DFT results

Task: estimate the r²SCAN result for rhombohedral Ga$_{2}$IrBa [R$\bar{3}$m].
Answer: electronic density of states near the Fermi level (within about 0.2 eV) 0.645 states/eV per atom, mean Fermi velocity ⟨v$_{F}$⟩ 5.278 10⁵ m/s, ħω_p (directional average) 4.977 eV, basal-plane Drude plasma energy ħω_p 5.899 eV, c-axis Drude plasma frequency 2.171 eV and (ρλ)_avg over directions 12.54 10⁻¹⁶ Ω m²

Task: estimate the DD-r2SCANH result for MgSiO$_{3}$ post-perovskite (uniaxially strained by +2% along [010], zero transverse strain).
Answer: calculated bandgap 8.7 eV
When unstrained MgSiO3 (enstatite, Pbca) is measured, the band gap is 8.8 eV (300 K, normal-incidence specular reflectance).

Task: estimate the PBEsol result for hexagonal diamond Si (biaxially strained by +1.5% in the (10$\bar{1}$0) plane) (remark: doubtful: the gap is so narrow that the bands may be crossed or inverted).
Answer: calculated direct gap E$_{g}$,dir 0.893 eV
Experiment gives unstrained Si (Fd-3m) a smallest direct gap of 3.4 eV (298 K, at Γ).

Task: estimate the PET-OMat-S (machine-learned potential) result for hexagonal Al$_{5}$Mn [P$\bar{6}$2m] (+1.5% (0001) biaxial strain, out-of-plane dimension fixed) (remark: without LO-TO splitting).
Answer: ω$_{max}$(Γ) 397 1/cm

Q: What does PBEsol give for La2Ag2O5 [C2/m]?
A: The K$_{0}$ is 111 GPa.

Task: estimate the optB88-vdW result for rhombohedral Sn$_{3}$ZrS$_{7}$Se [R3m] (with the lattice vectors of TiSn$_{3}$S$_{7}$Se).
Answer: calculated bandgap 0.5 eV

Q: What does r2SCAN+D3(BJ)-ATM+SOC give for Cs4H4TeSSe2 [Cm]?
A: The V/N is 34 Å³ per atom.

Task: estimate the HSE06 result for orthorhombic RhRu$_{2}$ScB$_{2}$ [Cmmm].
Answer: electronic density of states near the Fermi level (within about 0.2 eV) 0.326 states/eV per atom

Task: estimate the HSE06 result for trigonal Be$_{2}$CaP$_{2}$ [P$\bar{3}$m1] (with the lattice vectors of SrBe$_{2}$P$_{2}$).
Answer: calculated direct gap E$_{g}$,dir 1.968 eV

Task: estimate the PET-OMat-S (machine-learned potential) result for trigonal Pd$_{2}$CoSi$_{6}$ [P$\bar{3}$m1] (remark: doubtful: it relaxed to a cell whose proportions differ from the given one's by over 8%).
Answer: C$_{44}$ 38.86 GPa, isotropic Poisson ratio (VRH) 0.369, longitudinal wave velocity of the polycrystalline aggregate 5.864 km s⁻¹, aggregate shear-wave velocity V$_{S}$ 2.672 km s⁻¹ and Debye temperature from elastic constants 363.4 K

Task: estimate the r²SCAN result for orthorhombic CdZr$_{3}$Rh$_{2}$ [Fmmm].
Answer: density 7.655 g/cm3, mean nearest-neighbour distance 2.750 Å, a-axis lattice constant 6.156 Å, b lattice parameter 9.082 Å, lattice parameter c 9.185 Å and mean distance d$_{avg}$ of the 10 nearest atoms from the Zr site 3.007 Å

Task: estimate the PBEsol result for anatase TiO$_{2}$ (remark: without LO-TO splitting).
Answer: ω$_{max}$(Γ) 620 1/cm
When it is measured, the highest zone-centre phonon is 639 cm⁻¹ (anatase, powder, Raman).

Q: What does MACE-MPA-0 (machine-learned potential) give for tetragonal Pd$_{2}$HfLa [P4/mmm]?
A: The C$_{44}$ is 21.53 GPa, the isotropic Poisson ratio (VRH) is 0.342, the longitudinal wave velocity of the polycrystalline aggregate is 3.309 km s⁻¹, the aggregate shear-wave velocity V$_{S}$ is 1.623 km s⁻¹ and the Debye temperature from elastic constants is 195.3 K.

Q: What does r2SCAN+rVV10 give for Mo2CoB2 [Immm] (+1% biaxial strain in the (001) plane)?
A: The electronic density of states near the Fermi level (within about 0.2 eV) is 0.520 states/eV per atom, the strain energy is 4.111 meV per atom and the mean biaxial stress (tension positive) is 6.527 GPa.

Task: estimate the mBJ result for tetragonal Pb$_{2}$SiO$_{4}$ [I4/mmm].
Answer: conduction-band effective mass 0.37 m₀

Task: estimate the HSE06 result for hexagonal Mo$_{3}$Ti$_{3}$Ge$_{2}$Si [P$\bar{6}$2m] (uniaxially strained by +2% along [0001], zero transverse strain).
Answer: electronic density of states near the Fermi level (within about 0.2 eV) 0.574 states/eV per atom, strain energy 5.369 meV per atom and uniaxial stress σ (positive in tension) 5.572 GPa

Task: estimate the PBEsol result for orthorhombic Zn$_{3}$BeS$_{4}$ [Amm2].
Answer: harmonic average of the effective mass of holes over crystal directions 0.439 m₀, shear modulus (VRH average) 39.36 GPa, Hill-averaged Young's modulus 101.8 GPa, isotropic Poisson ratio (VRH) 0.294 and longitudinal wave velocity of the polycrystalline aggregate 5.904 km s⁻¹

Q: What does PBEsol give for monoclinic Sn$_{2}$Si$_{3}$Se$_{6}$ [C2]?
A: The ΔH$_{f}$ is -0.2 eV atom⁻¹.

Task: estimate the PET-OMat-S (machine-learned potential) result for monoclinic SnCdSTe [Cm].
Answer: V/N 33 Å³ per atom

Q: What does LDA give for rhombohedral ordered Cd$_{0.4}$Hg$_{0.6}$S$_{0.2}$Se$_{0.8}$ [R3m] (remark: doubtful: it includes the strain energy of another functional's geometry)?
A: The ΔH$_{f}$ is -0.3 eV atom⁻¹.

Task: estimate the HSE06 result for cubic ordered Hf$_{0.5}$Ti$_{0.5}$V$_{2}$ [F$\bar{4}$3m].
Answer: frequency of the lowest Γ-point optical mode (negative values denote imaginary frequencies) -219.6 1/cm

Q: What does LDA give for Ba [Im-3m]?
A: The V/N is 54 Å³ per atom.
When it is measured, the volume is 63.44 Å³/atom (300 K, diffraction).

Q: What does LDA give for NiPt [P4/mmm] (on the lattice of RuPt)?
A: The magnetic moment per atom is 0.5 μB/atom.
In the lab, unstrained NiPt (disordered, Fm-3m) shows a saturation moment per atom of 0.25 μB (disordered, vibrating sample magnetometer).

Q: What does HSE06 give for Na3Ir3Se5S [Cm]?
A: The V/N is 20 Å³ per atom.

Task: estimate the r2SCAN+SOC result for trigonal WTaSSe$_{3}$ [P3m1] (remark: doubtful: it includes the strain energy of another functional's geometry).
Answer: ΔH$_{f}$ -0.8 eV atom⁻¹

Task: estimate the N12 result for tetragonal SnIn$_{2}$Se [I$\bar{4}$2d].
Answer: V/N 33 Å³ per atom

Q: What does HSE12 give for hexagonal AlAuV [P6$_{3}$/mmc] (remark: not the ground state; without LO-TO splitting)?
A: The ω$_{max}$(Γ) is 308 1/cm.

Q: What does HISS give for Li5H4F [R-3m]?
A: The calculated bandgap is 5.4 eV.

Q: What does r²SCAN give for tetragonal Co$_{2}$VTaSb$_{2}$ [P$\bar{4}$m2]?
A: The V/N is 17 Å³ per atom.

Q: What does r2SCAN+SOC give for rock-salt InAs [Fm$\bar{3}$m] (biaxially strained by -1% in the (001) plane)?
A: The V/N is 23 Å³ per atom.
In experiments on unstrained InAs (F-43m), the volume is 27.79 Å³/atom (diffraction).

Task: estimate the r²SCAN result for LaRh2Zn4 [I4/mmm].
Answer: electronic density of states near the Fermi level (within about 0.2 eV) 0.496 states/eV per atom

Task: estimate the PBEsol result for Pb5S4Te [R-3m] (+2% biaxial strain in the (11-20) plane).
Answer: strain energy 6.682 meV per atom and mean biaxial stress (tension positive) 1.919 GPa